Calculated properties

## GeSi2(001) slab (#12), slab thickness 11.5 Å, H-passivated
vdW-DF-cx results
ionization potential: 4.56 eV

## CoAuAs2(10-10) slab (#164), film thickness 13.3 Å
PET-OMat-S (machine-learned potential) results
γ_surf: 0.57 J/m2

## Ga3Ge2 (#166), neutral Va_{Ga} (next to 6 Ga and 6 Ge), 35-atom simulation cell
PBEsol results
density of states N(E) averaged over approximately EF ± 0.4 eV: 0.430 states/eV per atom

## AlGaIn2Sb2As2 (#25)
r2SCAN results
remark: doubtful: it includes the strain energy of another functional's geometry
ΔE_mix vs. Pmm2 In2GaAlSb4 and Pmm2 In2GaAlAs4: 29.49 meV per atom

## ReK2ICl5 (#107)
AM05 results
remark: doubtful: it includes the strain energy of another functional's geometry
ΔE_mix vs. Fm-3m K2ReI6 and Fm-3m K2ReCl6: 14.66 meV per atom

## HgZnMgTe3(100) slab (#44), film thickness 11.2 Å
HSE03 results
computed band gap Eg: 1.80 eV

## AlGaInAs3(11-20) slab (#156), film thickness 6.2 Å
HSE06@PBE results
conduction band minimum below the vacuum level: 4.56 eV

## WMo3Se2Te6, neutral W-on-Te antisite (site 3 of 6) in a sheet, 24-atom cell
rVV10 results
separation of the outermost nuclei along the surface normal: 11.09 Å
average displacement of first-nearest-neighbor atoms away from the defect site: -0.033 Å
maximum host-atom displacement: 0.453 Å

## YTaO4 (P21)
PBEsol results
ΔHf: -3.30 eV per atom
lab value: YTaO4 (M' monoclinic, P2/c): formation enthalpy -2067 kJ/mol, or -3.571 eV/atom (powder, 298 K, oxide melt solution calorimetry with literature oxide enthalpies)

## B2PSb(11-20) slab (#156), film thickness 6.9 Å
PBE results
ionization potential: 4.81 eV

## indium monoselenide(010) slab (#58), film thickness 5.5 Å
PET-OMat-S (machine-learned potential) results
γ_surf: 0.45 J/m2

## nickel monoaluminide(10-10) slab (#166), film thickness 6.2 Å
PBEsol results
γ_surf: 1.62 J/m2